Simulation summary

When YInO3 (P63cm) is measured, the volume is 13.86 Å³/atom (diffraction).
Q: What does hybrid DFT (HSE06) give for YInO3 (yttrium indium oxide) in P63cm?
A: The volume is 13.9 Å³ per atom.

In the lab, La2ZrS5 (Pnma) shows a volume of 21.71 Å³/atom (100 K, diffraction).
Q: What does HSE06+D3 give for La2ZrS5 (lanthanum zirconium sulfide) in Pnma?
A: The volume is 20.8 Å³ per atom.

When TiNi (P21/m) is measured, the volume is 13.69 Å³/atom (diffraction).
Q: What does B3LYP give for B2 TiNi?
A: The volume is 14.1 Å³ per atom.

In the lab, SbF3 (Ama2) shows a volume of 16.76 Å³/atom (diffraction).
Q: What does revPBE give for SbF3 in Ama2?
A: The volume is 22.8 Å³ per atom.

As measured, PdGa (P213) has a volume of 14.68 Å³/atom (295 K, diffraction).
Task: estimate the HSE06+D3 result for B20 PdGa.
Answer: volume 14.1 Å³ per atom

Experiment gives Pb (Fm-3m) a volume of 30.32 Å³/atom (diffraction).
Task: estimate the r²SCAN+D3 result for Pb in Fm-3m.
Answer: volume 30.5 Å³ per atom

As measured, CsCdInTe3 (C2/c) has a volume of 39.58 Å³/atom (293 K, diffraction).
Task: estimate the hybrid DFT (HSE06) result for CsCdInTe3 (cesium cadmium indium telluride) in C2/c.
Answer: volume 41.5 Å³ per atom

Measurements on TmAu3 (Pmmn) find a volume of 18.83 Å³/atom (diffraction).
Task: estimate the r²SCAN+D3 result for TmAu3 intermetallic in Pmmn.
Answer: volume 18.8 Å³ per atom

Q: What does r²SCAN+rVV10 give for MgBr2 (magnesium bromide) in P-3m1?
A: The volume is 26.5 Å³ per atom.

Experiment gives Ba(IO3)2·H2O (C2/c) a volume of 14.91 Å³/atom (diffraction).
Q: What does r²SCAN+D3 give for Ba(IO3)2·H2O in C2/c?
A: The volume is 14.7 Å³ per atom.

As measured, CoSb2O6 (P42/mnm) has a volume of 11.14 Å³/atom (diffraction).
Task: estimate the optB86b-vdW result for trirutile CoSb2O6.
Answer: volume 11.5 Å³ per atom

Measurements on AlH3 (Pnnm) find a volume of 9.52 Å³/atom (293 K, diffraction).
Task: estimate the DFT (r2SCAN) result for AlH3 (aluminum hydride) in R-3c.
Answer: volume 8.3 Å³ per atom